rhombohedral NNb2O in R-3m, No. 166 by DFT (r2SCAN) (remark: doubtful: it includes the strain energy of another functional's geometry) => ΔE_f -1.43 eV per atom
trigonal AuInNiPd in P3m1, No. 156 by AM05 (remark: doubtful) => DOS within ~0.4 eV of E_F 0.864 states/eV per atom
TaNbAsP in Imm2, 1 + 1 superlattice by rSCAN => DOS within ~0.4 eV of E_F 0.202 states/eV per atom
bcc Fe in Im-3m by MEAM (force field) => atomic volume 11.7 A^3/atom; vs measured: volume 11.64 Å³/atom (10 K, diffraction)
trigonal CuGaO2 in P3m1, No. 156 by DFT (LDA) => atomic volume 11.5 A^3/atom; vs measured: CuGaO2 (R-3m): volume 11.32 Å³/atom (diffraction)
PtS2, sheet, two layers, parallel, S over Pt by PET-OMat-S+D3(BJ) (machine-learned potential) => adhesion energy between the two layers 0.432 J/m2
TaNb5C6 in P-62m by SevenNet-0 (machine-learned potential) => G_H 86.39 GPa, E_VRH 236.4 GPa, c11 406.4 GPa, c12 278.9 GPa, c13 223.6 GPa, c33 427.9 GPa
tetragonal C4CdHgIn2Sc2 in P-4m2, No. 115, 2 + 2 superlattice by DFT-PBE => theoretical VBM–CBM gap 0.19 eV